First-principles data

LDA run on Na1 Nb1 O3 in #62 finished: ρ_calc = 4.806 g/cm^3, average nearest-neighbor distance = 2.040 Å, a-axis length = 5.473 Å, unit-cell parameter b = 7.685 Å, c = 5.385 Å, shortest interatomic distance involving Nb = 1.968 Å; vs observed: Na1 Nb1 O3 (orthorhombic, Pbcm): density 4.55 g/cm³
PBEsol run on Bi1 Li1 S3 in #167 finished: ρ_calc = 4.793 g/cm^3, average nearest-neighbor distance = 2.426 Å, a-axis length = 7.223 Å, c = 14.36 Å, S-site bond length averaged over the 3 nearest neighbours = 2.593 Å
r2SCAN+D3(BJ) run on S2 Ta1 Te2 Ti1 in #187 finished: ρ_calc = 6.661 g/cm^3, average nearest-neighbor distance = 2.621 Å, a-axis length = 3.454 Å, c = 13.22 Å, Ti-site bond length averaged over the 6 nearest neighbours = 2.741 Å
PBE run on In8As5Sb3 in Pm finished: ρ_calc = 5.353 g/cm^3, average nearest-neighbor distance = 2.714 Å, a-axis length = 9.013 Å, unit-cell parameter b = 4.499 Å, c = 12.69 Å, conventional-cell β = 90.06 °
r2SCAN run on ordered Zr0.25Hf0.75Si in #36 finished: ρ_calc = 8.985 g/cm^3, average nearest-neighbor distance = 2.579 Å, a-axis length = 7.554 Å, unit-cell parameter b = 10.49 Å, c = 6.895 Å, Hf-site bond length averaged over the 7 nearest neighbours = 2.753 Å
PBEsol run on ordered Mg0.5Zn0.5O in #26 finished: ρ_calc = 4.261 g/cm^3, average nearest-neighbor distance = 1.968 Å, a-axis length = 3.273 Å, unit-cell parameter b = 5.613 Å, c = 5.164 Å, Mg-site bond length averaged over the 4 nearest neighbours = 1.970 Å
PBEsol run on cubic perovskite CsCaF3 in Pm-3m, -1% biaxial strain in the (001) plane finished: ρ_calc = 4.293 g/cm^3, average nearest-neighbor distance = 2.412 Å, min. Ca–1NN distance = 2.221 Å, longest Ca–neighbour distance in the first coordination sphere = 2.255 Å, strain along the (001) plane normal = 0.512 %
r2SCAN run on K3 O8 Ta1 in #121 finished: ρ_calc = 3.924 g/cm^3, average nearest-neighbor distance = 1.847 Å, a-axis length = 6.817 Å, c = 7.762 Å, avg. 1NN shell distance (K site) = 2.916 Å; vs observed: a = 6.8 Å (powder X-ray diffraction)
PBE+D3(BJ) run on Pb2 S6 Ti1 in #164 finished: ρ_calc = 5.509 g/cm^3, average nearest-neighbor distance = 2.601 Å, a-axis length = 3.681 Å, c = 16.81 Å, Pb-site bond length averaged over the 6 nearest neighbours = 2.659 Å
PBE run on Hg2 Mg2 S3 Se1 in #160 finished: ρ_calc = 5.020 g/cm^3, average nearest-neighbor distance = 2.516 Å, a-axis length = 4.198 Å, c = 40.64 Å, Mg-site bond length averaged over the 4 nearest neighbours = 2.524 Å
PBE run on Hf1 O4 Si1 in #20 finished: ρ_calc = 3.498 g/cm^3, average nearest-neighbor distance = 1.731 Å, a-axis length = 11.28 Å, unit-cell parameter b = 11.36 Å, c = 8.023 Å, Hf-site bond length averaged over the 4 nearest neighbours = 1.941 Å; vs observed: Hf1 O4 Si1 (hafnon, zircon type, I41/amd): density 7 g/cm³
PBE run on Mg1 Sc2 Si2 in #99 finished: ρ_calc = 2.166 g/cm^3, average nearest-neighbor distance = 2.607 Å, a-axis length = 5.007 Å, c = 5.209 Å, avg. 1NN shell distance (Mg site) = 2.537 Å
rev-vdW-DF2 run on MnBiTe3 in C2/m finished: ρ_calc = 7.179 g/cm^3, average nearest-neighbor distance = 2.759 Å, a-axis length = 7.329 Å, unit-cell parameter b = 12.52 Å, c = 6.832 Å, conventional-cell β = 107.3 °
r2SCAN run on Hf1 Pb3 Se9 Ti2 in #65 finished: ρ_calc = 6.621 g/cm^3, average nearest-neighbor distance = 2.605 Å, a-axis length = 7.215 Å, unit-cell parameter b = 22.29 Å, c = 5.011 Å, Se-site bond length averaged over the 2 nearest neighbours = 2.568 Å
r2SCAN run on Y2CdS4 thiospinel, -3% biaxial strain in the (001) plane finished: ρ_calc = 4.008 g/cm^3, average nearest-neighbor distance = 2.594 Å, min. S–1NN distance = 2.548 Å, longest S–neighbour distance in the first coordination sphere = 2.743 Å, strain along the (001) plane normal = 3.546 %; vs observed: unstrained Y2CdS4 (spinel, Fd-3m): density 3.94 g/cm³ (calculated from X-ray cell)
PBE run on Nb1 Se5 Ta1 in #6 finished: ρ_calc = 5.512 g/cm^3, average nearest-neighbor distance = 2.517 Å, a-axis length = 5.170 Å, unit-cell parameter b = 5.011 Å, c = 8.193 Å, conventional-cell β = 108.3 °
r2SCAN run on Ga4In3Sb7 in R3m finished: ρ_calc = 5.536 g/cm^3, average nearest-neighbor distance = 2.703 Å, a-axis length = 4.468 Å, c = 76.79 Å, In-site bond length averaged over the 4 nearest neighbours = 2.796 Å
r2SCAN run on Pb2ZrTaO6 in P4/mmm finished: ρ_calc = 9.342 g/cm^3, average nearest-neighbor distance = 2.202 Å, a-axis length = 4.112 Å, c = 8.227 Å, Pb-site bond length averaged over the 12 nearest neighbours = 2.909 Å
PBEsol run on Br2 Cu3 I1 in #139 finished: ρ_calc = 6.743 g/cm^3, average nearest-neighbor distance = 2.600 Å, a-axis length = 3.829 Å, c = 16.04 Å, Cu-site bond length averaged over the 6 nearest neighbours = 2.696 Å
LDA run on ordered Zr0.25Ti0.75Si in #47 finished: ρ_calc = 4.919 g/cm^3, average nearest-neighbor distance = 2.607 Å, a-axis length = 3.641 Å, unit-cell parameter b = 4.241 Å, c = 7.589 Å, Zr-site bond length averaged over the 12 nearest neighbours = 2.787 Å
PBEsol run on N1 Ta1 in #194 finished: ρ_calc = 15.47 g/cm^3, average nearest-neighbor distance = 2.198 Å, a-axis length = 2.946 Å, c = 5.565 Å, Ta-site bond length averaged over the 6 nearest neighbours = 2.198 Å; vs observed: a = 3.048, c = 4.918 Å (diffraction); N1 Ta1 (phase not stated): density 14.1 g/cm³ (X-ray density)
PBE+D3(BJ) run on BiOCl in Pnma finished: ρ_calc = 7.449 g/cm^3, average nearest-neighbor distance = 2.444 Å, a-axis length = 7.134 Å, unit-cell parameter b = 3.830 Å, c = 8.500 Å, O-site bond length averaged over the 3 nearest neighbours = 2.247 Å; vs observed: BiOCl (phase not stated): density 7.72 g/cm³ (288 K, described as amorphous)
PBEsol run on C2 Mo1 in #139 finished: ρ_calc = 7.355 g/cm^3, average nearest-neighbor distance = 1.672 Å, a-axis length = 3.046 Å, c = 5.839 Å, C-site bond length averaged over the 10 nearest neighbours = 2.322 Å
PBEsol run on Ga1 O3 Sc1 in #8 finished: ρ_calc = 4.614 g/cm^3, average nearest-neighbor distance = 1.922 Å, a-axis length = 12.66 Å, unit-cell parameter b = 3.168 Å, c = 6.037 Å, conventional-cell β = 104.8 °
PBE run on Ge1 Ta1 in #216 finished: ρ_calc = 8.409 g/cm^3, average nearest-neighbor distance = 2.534 Å, a-axis length = 5.851 Å, Ta-site bond length averaged over the 4 nearest neighbours = 2.534 Å
PBEsol run on Co1 Fe1 Ni2 in #47 (remark: not the ground state) finished: ρ_calc = 9.213 g/cm^3, average nearest-neighbor distance = 2.442 Å, a-axis length = 2.449 Å, unit-cell parameter b = 3.481 Å, c = 4.908 Å, Fe-site bond length averaged over the 12 nearest neighbours = 2.458 Å
PBEsol run on Nb2 Se5 in #139 finished: ρ_calc = 3.537 g/cm^3, average nearest-neighbor distance = 2.429 Å, a-axis length = 6.759 Å, c = 11.94 Å, Se-site bond length averaged over the 2 nearest neighbours = 2.448 Å
PBE run on Ir1 O6 V3 in #160 finished: ρ_calc = 3.475 g/cm^3, average nearest-neighbor distance = 1.760 Å, a-axis length = 6.063 Å
PBEsol run on C1 Hf1 N2 V2 in #139 finished: ρ_calc = 9.064 g/cm^3, average nearest-neighbor distance = 2.047 Å, a-axis length = 3.059 Å, c = 12.54 Å, V-site bond length averaged over the 6 nearest neighbours = 2.126 Å
PBE run on As1 Be1 Na1 in #216 finished: ρ_calc = 3.534 g/cm^3, average nearest-neighbor distance = 2.536 Å, a-axis length = 5.857 Å, shortest interatomic distance involving Be = 2.536 Å; vs observed: As1 Be1 Na1 (Ni2In type, P63/mmc): density 3.16 g/cm³ (directly measured density)
r2SCAN run on As1 Rb1 Se1 Zn2 in #119 finished: ρ_calc = 4.321 g/cm^3, average nearest-neighbor distance = 2.574 Å, a-axis length = 4.527 Å, c = 13.88 Å, Zn-site bond length averaged over the 3 nearest neighbours = 2.468 Å
PBE+D3(BJ) run on GaPS2Se2 in P2/m finished: ρ_calc = 4.647 g/cm^3, average nearest-neighbor distance = 2.390 Å, a-axis length = 5.723 Å, unit-cell parameter b = 3.343 Å, c = 6.037 Å, conventional-cell β = 93.29 °